Formula; Symmetry; Case; experiment; Functional; Remark; Result
rutile-type silica; -; at 3 gigapascals; SiO2 (P42/mnm) at ambient pressure: volume = 7.75 Å³/atom (diffraction); PBE; -; volume 8 A^3/atom
BaAl4Si3; P4/mmm; -; -; LDA; doubtful: it includes the strain energy of another functional's geometry; formation enthalpy -0.1 eV atom⁻¹
Ga2B4N5As; P3m1; -; -; PBE+D3(BJ); -; "lattice parameter along the a axis 2.584 angstrom; lattice parameter c 22.39 angstrom; density 4.203 g/cc; mean NN distance 1.720 angstrom; shortest B–neighbor distance in the first coordination shell 1.492 angstrom; largest B–ligand distance in the first coordination shell 1.574 angstrom"
CdZnSe2; R3m; -; -; PBE+D4; -; incompressibility 55 GPa
Fe3PtPdNi; Amm2; +1.6% [100] uniaxial strain; -; PBE; -; calculated band-gap energy 0.0 eV
In4S5Se; C2; +1% strain along [100], no Poisson relaxation; -; PET-OMAD-S (machine-learned potential); -; "elastic strain energy 0.800 meV per atom; uniaxial stress (+ tensile, − compressive) 1.121 GPa"
yttrium scandate; Pm-3m; -; YScO3 (amorphous): band gap = 6.0 eV (film); rSCAN; -; calculated band-gap energy 2.8 eV
TiVI6; P-31m; -; -; PBE+D3(BJ); -; volume 34 A^3/atom
TiSiN; I41md; -0.8% biaxial strain in the (001) plane; -; r2SCAN; doubtful; "elastic strain energy 1.466 meV per atom; average in-plane stress (σ_xx + σ_yy)/2 (tensile > 0) -2.481 GPa"
Bi2Os2O7; Fd-3m; -; -; r2SCAN; -; formation enthalpy -1.1 eV atom⁻¹
ZnHg4S5; I-4m2; -; -; LDA; -; formation enthalpy -0.4 eV atom⁻¹
PdNiGe2; Pmn21; +1.5% biaxial strain parallel to (001); -; rev-vdW-DF2; -; DOS within ~0.2 eV of E_F 0.310 states/eV per atom